compound; symmetry; system; theory; remark; top zone-centre optical mode [cm-1]; lab value
ordered Sc0.5Al0.5N; No. 166; -; PW91; without LO-TO splitting; 671; -
Lu2Zr3Al3; No. 38; -; SevenNet-0 (machine-learned potential); "doubtful: it relaxed to a cell whose proportions differ from the given one's by over 8%; without LO-TO splitting"; 275; -
2H-MoTe2; P63/mmc; -; DFT-LDA; without LO-TO splitting; 293; highest zone-centre phonon 290 cm⁻¹ (micro-Raman)
Pb3SnO; Pm-3m; -; SevenNet-l3i5 (machine-learned potential); without LO-TO splitting; 51; -
Ga2AlNAs2; No. 156; -; DFT-LDA; without LO-TO splitting; 567; -
B2NP; No. 187; -; rVV10; without LO-TO splitting; 1328; -
rock-salt YN; Fm-3m; -; DFT (PBEsol); without LO-TO splitting; 193; -
ordered W0.125Mo0.875N; No. 156; -; MACE-MPA-0 (machine-learned potential); without LO-TO splitting; 660; -
VNb2TaO8; No. 10; -; MACE-MPA-0 (machine-learned potential); without LO-TO splitting; 691; -
ordered Sn0.75Si0.25O2; No. 148; +1.6% biaxial strain in the (0001) plane; DFT (PBEsol); without LO-TO splitting; 692; -
rock-salt CdS; Fm-3m; -; DFT-LDA; without LO-TO splitting; 161; CdS (F-43m): highest zone-centre phonon 246 cm⁻¹ (film, 4.1 nm, 100 K, in situ resonant Raman)
ZrSi5N8; No. 82; -; PET-MAD-S 1.6 (machine-learned potential); without LO-TO splitting; 990; -
NbAl5; No. 182; +1.6% uniaxial strain along [0001]; PET-MAD-S 1.6 (machine-learned potential); without LO-TO splitting; 347; -
LaGa2; No. 191; -; DFT (PBEsol); without LO-TO splitting; 247; -
orthorhombic SiS2; No. 72; -; PBE+D3(BJ); without LO-TO splitting; 612; highest zone-centre phonon 630 cm⁻¹ (bulk chain structure of edge-sharing tetrahedra, Raman)
ordered CdSe0.5Te0.5; No. 160; -1.2% biaxial strain in the (0001) plane; PET-OMat-S+D3(BJ) (machine-learned potential); without LO-TO splitting; 178; -